## WSSe (P3m1)
r2SCAN+D3(BJ) results
lattice constant a: 3.233 Å
lattice constant c: 25.47 Å
density: 8.498 g/cm³
mean distance to the nearest neighbour: 2.449 Å
mean spacing of the layers: 6.367 Å

## (100)-oriented NiFe surface (C2/m), 16.4-Å-thick slab
EAM (force field) results
surface energy: 1.5 J/m²

## In2AlGaO6 (R3)
PBE results
remark: doubtful: it includes the strain energy of another functional's geometry
energy of mixing from InAlO3 and InGaO3 in the R32 structure: -1.218 meV/atom

## TiFeB2 (Pmn2_1), neutral antisite iron on the titanium sublattice, simulation box of 32 atoms
r²SCAN results
remark: not the ground state
density of states within about 0.4 eV of the Fermi level: 0.373 states/eV per atom
spin polarisation near the Fermi level: 3.59 %
net spin moment of the cell: 18.26 μB
largest spin moment on one atom: 2.501 μB

## Ga3Al3As4P2 (P1)
r²SCAN results
density: 4.103 g/cm³
mean distance to the nearest neighbour: 2.399 Å
lattice constant a: 6.861 Å
lattice constant b: 6.862 Å
lattice constant c: 6.862 Å
mean distance from As to its 4 nearest neighbours: 2.451 Å

## InGa2Al2P5 (Imm2), (100) surface, 5.9 Å film
SevenNet-0+D3(BJ) (machine-learned potential) results
surface energy: 1.0 J/m²

## fluorite CaF2, oxygen substitutional on fluorine, substituted fraction x = 1/16
r²SCAN results
net spin moment of the cell: 1 μB
largest spin moment on one atom: 0.717 μB

## B2 TiFe
LDA results
remark: doubtful: it includes the strain energy of another functional's geometry
formation energy: -0.4 eV per atom
observed: formation enthalpy -0.233 eV per atom (at 298 K, by solution calorimetry)